Simulation summary

[SevenNet-l3i5 (machine-learned potential)] rhombohedral Zn4MgO5 (space group No. 166): elastic constant C44 = 53.98 GPa, Poisson's ratio (Hill average) = 0.332, longitudinal speed of sound in a polycrystal = 6.465 km/s, transverse speed of sound in a polycrystal = 3.239 km/s, elastic Debye temperature = 500.7 K
[PBEsol] trigonal AlTlPAs (space group No. 156): elastic constant C44 = 23.79 GPa, Poisson's ratio (Hill average) = 0.298, longitudinal speed of sound in a polycrystal = 4.238 km/s, transverse speed of sound in a polycrystal = 2.273 km/s, elastic Debye temperature = 259.1 K
[PBE] cubic TiCo (space group No. 221): elastic constant C44 = 68.07 GPa, largest spin moment on one atom = 0.980 μB, Poisson's ratio (Hill average) = 0.318, longitudinal speed of sound in a polycrystal = 6.204 km/s, transverse speed of sound in a polycrystal = 3.206 km/s, elastic Debye temperature = 450.9 K [observed: C44 = 68 GPa (rectangular parallelepiped resonance), Debye temperature = 400 K (from elastic constants, quoted from Siethoff)]
[PBE+D3(BJ)] CuGaO2 (space group P4mm): elastic constant C44 = -8.53 GPa
[MACE-MPA-0+D3(BJ) (machine-learned potential)] rhombohedral MgCdSSe (space group No. 160): elastic constant C44 = 12.01 GPa
[MACE-MPA-0+D3(BJ) (machine-learned potential)] TiSiC2 (space group P3m1): elastic constant C44 = 71.31 GPa
[Stillinger-Weber (force field)] Cd4SSe2Te (space group P3m1): elastic constant C44 = 26.92 GPa, Poisson's ratio (Hill average) = 0.265, longitudinal speed of sound in a polycrystal = 3.975 km/s, transverse speed of sound in a polycrystal = 2.247 km/s, elastic Debye temperature = 243.9 K
[MACE-MPA-0 (machine-learned potential)] tetragonal Pd3Co2Fe5 (space group No. 123): elastic constant C44 = 99.96 GPa
[PET-OMat-S (machine-learned potential)] rhombohedral TaNb3C4 (space group No. 166): elastic constant C44 = 194.9 GPa, Poisson's ratio (Hill average) = 0.268, longitudinal speed of sound in a polycrystal = 7.394 km/s, transverse speed of sound in a polycrystal = 4.162 km/s, elastic Debye temperature = 612.9 K
[PET-MAD-S 1.6+D3(BJ) (machine-learned potential)] rhombohedral InLiF4 (space group No. 166): elastic constant C44 = 42.55 GPa, Poisson's ratio (Hill average) = 0.348, longitudinal speed of sound in a polycrystal = 4.710 km/s, transverse speed of sound in a polycrystal = 2.273 km/s, elastic Debye temperature = 337.8 K
[PBE] cubic Ru3W (space group No. 221), in the NbRu3 lattice: elastic constant C44 = 209.4 GPa, Poisson's ratio (Hill average) = 0.265, longitudinal speed of sound in a polycrystal = 5.994 km/s, transverse speed of sound in a polycrystal = 3.391 km/s, elastic Debye temperature = 457.2 K
[rigid-ion Morse (force field)] rhombohedral SnMg2GeO6 (space group No. 146): elastic constant C44 = 107.9 GPa